| formula | space group | case | theory | remark | highest optical phonon frequency at Γ [cm^-1] | experimental value |
|---|---|---|---|---|---|---|
| C2F6O3 | P-1 | at 3 GPa | r²SCAN+D3(BJ) | without LO-TO splitting | 1293 | - |
| Pb3Si2 | R-3m | - | DFT-LDA | without LO-TO splitting | 437 | - |
| Ca₂NSbSr | P4/mmm | - | DFT (PBEsol) | without LO-TO splitting | 315 | - |
| B2 RhAl | Pm-3m | +1% biaxial strain in the (111) plane | DFT (PBEsol) | without LO-TO splitting | 297 | - |
| CoIn | Pm-3m | on the lattice of RhIn | r2SCAN meta-GGA | without LO-TO splitting | 162 | - |
| SrPt3Tl2 | P6/mmm | - | HSE06 hybrid DFT | without LO-TO splitting | 173 | - |
| Au₂BaSn₂ | I4/mmm | [110]–[001] shear strain: +3% | HSE06 hybrid DFT | without LO-TO splitting | 135 | - |
| titanium(IV) oxide (TiO₂) | R3m | - | DFT-LDA | without LO-TO splitting | 754 | TiO2 (rutile, P42/mnm): highest zone-centre phonon 826 cm⁻¹ (Raman) |
| AgBaO₂ | Cmmm | - | MACE-MPA-0 (machine-learned potential) | without LO-TO splitting | 407 | - |
| FH₂Na₃ | I4/mmm | - | HSE06 hybrid DFT | without LO-TO splitting | 909 | - |
| B2 GaRh | Pm-3m | - | r2SCAN meta-GGA | without LO-TO splitting | 190 | - |
| ordered In₀.₅GaAl₀.₅NP | Pm | - | r2SCAN meta-GGA | without LO-TO splitting | 526 | - |
| tetragonal CuO₂Sr | - | +1.6% biaxial strain in (001), no Poisson relaxation | HSE06 hybrid DFT | without LO-TO splitting | 456 | unstrained CuO2Sr (Cmcm): highest zone-centre phonon 580 cm⁻¹ (single crystal, polarized far-infrared reflectivity fit) |
| GeMoO₂ | C2/m | under biaxial strain of -3% in the (010) plane | DFT-LDA | without LO-TO splitting | 653 | - |
| PtS₂SeSnTe | C2/m | -1.2% axial strain in the [010] direction | r²SCAN+D3(BJ) | without LO-TO splitting | 313 | - |
| C₂CoSc | Amm2 | - | DFT (PBEsol) | without LO-TO splitting | 1360 | - |
| ZrTiZn | I4mm | - | DFT (PBEsol) | without LO-TO splitting | 244 | - |
| CaGaH₅ | P2₁ | under biaxial strain of +1% in the (001) plane | DFT (PBEsol) | without LO-TO splitting | 1901 | - |
| BeCu₂ | I4/mmm | - | HSE06 hybrid DFT | without LO-TO splitting | 443 | - |
| ordered Ti₀.₅Zr₀.₅SnSb | P4mm | - | PET-MAD-S 1.6 (machine-learned potential) | without LO-TO splitting | 237 | - |
| NbWSe2Te2 | P3m1 | - | r²SCAN+rVV10 | without LO-TO splitting | 293 | - |
| alpha-elemental tin | - | under biaxial strain of -0.5% in the (110) plane | PET-OMat-S (machine-learned potential) | without LO-TO splitting | 180 | Sn (alpha-Sn, diamond structure, Fd-3m): highest zone-centre phonon 197 cm⁻¹ (film, Raman spectroscopy) |
| Mn3Co4Ge | I4/mmm | +1.6% biaxial strain in the (100) plane, other dimensions held | r2SCAN meta-GGA | without LO-TO splitting | 292 | - |
| Ga5P4As | I-4 | - | DFT (PBEsol) | without LO-TO splitting | 382 | - |
| F₆VZn | P312 | - | MACE-MPA-0 (machine-learned potential) | without LO-TO splitting | 605 | - |
| AlAs₂In₂Sb | I-4m2 | P = 1.5 GPa | r2SCAN meta-GGA | without LO-TO splitting | 338 | - |
| As₄BeMgSn₂ | I-42m | - | DFT (PBEsol) | without LO-TO splitting | 505 | - |
| Cl₂Lu₂Pb | R-3m | - | optB88-vdW | without LO-TO splitting | 203 | - |
| HgPtTi | P4/nmm | - | r2SCAN meta-GGA | without LO-TO splitting | 257 | - |
| CuNbNi₆ | Cmmm | - | HSE06 hybrid DFT | without LO-TO splitting | 268 | - |
| Si₂WZr | P2₁/m | - | PET-OMat-S (machine-learned potential) | without LO-TO splitting | 431 | - |
| AgS₄ScTi | Imma | - | DFT (PBEsol) | without LO-TO splitting | 386 | - |